DFT (PBEsol) gives BaSr$_{3}$La$_{2}$O$_{6}$ [C2, monoclinic] a mean atomic volume of 17.2 Å³/atom.
r2SCAN meta-GGA predicts that rock salt stannous telluride [Fm-3m, cubic] (ε_[001] = -2.4%, uniaxial) has a mean atomic volume of 31.6 Å³/atom. When unstrained SnTe (Fm-3m) is measured, the volume is 31.55 Å³/atom (diffraction).
DFT (PBEsol) gives BaSr2CaS4 [Cmmm] a mean atomic volume of 26.9 Å³/atom.
MACE-MPA-0 (machine-learned potential) gives K2LaRuO6 [Fm-3m, no. 225] a mean atomic volume of 15.7 Å³/atom.
HSE06+D3(BJ) gives C21H12OTe2 [P2/c] (remark: doubtful: the cells may differ in a second way, such as a distortion that only some of them made, so their differences needn't come from the stated change) a mean atomic volume of 11.3 Å³/atom.
HSE06 hybrid DFT gives RhSn$_{2}$ [Cmce, orthorhombic] ((010) biaxial strain, ε = +2%) a mean atomic volume of 20.7 Å³/atom. Measurements on unstrained RhSn2 (I4/mcm) find a volume of 19.25 Å³/atom (diffraction).
MACE-MPA-0 (machine-learned potential) gives GdZn$_{2}$SiGe [P4/nmm, tetragonal] a mean atomic volume of 18.3 Å³/atom.
r2SCAN meta-GGA gives Ti$_{4}$P$_{5}$ [I4/m, tetragonal] a mean atomic volume of 16.7 Å³/atom.
HSE06 hybrid DFT gives Mg$_{6}$SnO$_{8}$ [Fm-3m, cubic] a mean atomic volume of 10.3 Å³/atom.
DFT (PBEsol) predicts that Ta$_{5}$VPt$_{2}$ [P-4m2, tetragonal] (without spin polarization) has a mean atomic volume of 16.4 Å³/atom.
N12 predicts that SrPdCu$_{4}$ [P-6m2, hexagonal] ((0001) biaxial strain, ε = -1.5%) has a mean atomic volume of 15.9 Å³/atom.
HSE06+D3(BJ) predicts that C$_{16}$H$_{10}$O$_{4}$S$_{10}$ [P-1, triclinic] (1 GPa) (remark: doubtful: the cell isn't fully relaxed) has a mean atomic volume of 12.3 Å³/atom. In the lab, C16H10O4S10 (P-1) at ambient pressure shows a volume of 13.41 Å³/atom (110 K, diffraction).